{"formula": "Cs2SnICl5", "sg": "I4mm, No. 107", "case": "biaxially strained by -1.5% in the (100) plane", "xc": "DFT-PBE", "unit-cell edge length c [angstrom]": 10.50, "mass per unit volume [g/cm^3]": 3.480, "mean nearest-neighbour (NN) spacing [angstrom]": 2.823, "min. Cl–1NN distance [angstrom]": 2.462, "maximum first-shell Cl–neighbour separation r_max [angstrom]": 2.494, "lattice strain Δd/d0 of the (100) planes [%]": 1.173}
{"formula": "FeTaO4", "sg": "P21/c, No. 14", "xc": "DFT-PBE", "enthalpy of formation [eV/atom]": -2.15}
{"formula": "Nb2Se2STe", "case": "nanosheet", "xc": "rSCAN", "remark": "doubtful", "work function φ [eV]": 5.42}
{"formula": "YNbO4", "sg": "P-4m2, No. 115", "xc": "GW (G0W0 from PBE)", "calculated minimum vertical band gap [eV]": 3.119, "experiment": "YNbO4 (monoclinic fergusonite, C2/c): band gap = 4.56 eV (powder, 300 K, diffuse reflectance)"}
{"formula": "ZrWMo4N6", "sg": "P3m1, No. 156", "case": "uniaxial ε_[1-100] = +2.4%, ε⊥ = 0", "xc": "DFT-PBEsol", "density of states within about 0.4 eV of the Fermi energy [states/eV per atom]": 0.428, "total energy per atom referenced to zero strain [meV per atom]": 9.795, "axial stress under uniaxial loading (tensile positive) [GPa]": 12.97}
{"formula": "Cu2ZnSnO4", "sg": "P4mm", "xc": "PBE+D3(BJ)", "density of states within about 0.2 eV of the Fermi energy [states/eV per atom]": 0.304}
{"formula": "Ta2O5", "sg": "Cmmm, No. 65", "case": "biaxially strained by +1% in the (100) plane", "xc": "DFT-PBEsol", "lowest zone-center optical phonon frequency (negative if imaginary) [cm-1]": -87.12, "⟨ε∞⟩": 5.543, "direction-averaged n(0)": 2.354, "experiment": "unstrained Ta2O5 (phase not stated): electronic permittivity = 4.84 (from refractive index squared), refractive index = 2.28 (at 400 nm)"}
{"formula": "B1 PbSe", "xc": "rev-vdW-DF2", "G_Hill [GPa]": 28.68, "aggregate Young's modulus Y (VRH) [GPa]": 72.30, "single-crystal elastic constant C11 [GPa]": 129.8, "single-crystal elastic constant C12 [GPa]": 10.48, "single-crystal elastic constant C44 [GPa]": 16.72, "experiment": "shear modulus = 26.2 GPa (isotropic average of measured elastic constants), Young's modulus = 65.2 GPa (300 K, ultrasonic pulse-echo), C11 = 117.8 GPa (cubic, single crystal, 298 K), C12 = 19 GPa (cubic), C44 = 15.53 GPa (cubic, single crystal, 298 K)"}